{"formula": "Zn2MoO4(TeO3)", "sg": "P2_1", "case": "using the r²SCAN-relaxed structure", "xc": "r²SCAN0", "computed smallest direct gap [eV]": 5.80}
{"formula": "inverse Heusler Fe2CoSi", "sg": "F-43m", "xc": "revTPSS", "spin magnetic moment of Fe [μ_B]": 2.65, "spin magnetic moment of Co [μ_B]": 1.08}
{"formula": "LiNiPO4", "sg": "Pnma", "xc": "BLYP", "frequency of the highest optical mode at Γ with LO–TO splitting [cm-1]": 1088}
{"formula": "cubic vacancy-ordered double perovskite Rb2TeI6", "xc": "HSE06, corrected for spin-orbit coupling", "computed Eg [eV]": 1.74, "expt.": "Rb2TeI6 (P4/mnc): optical gap = 1.46 eV (300 K, diffuse reflectance)"}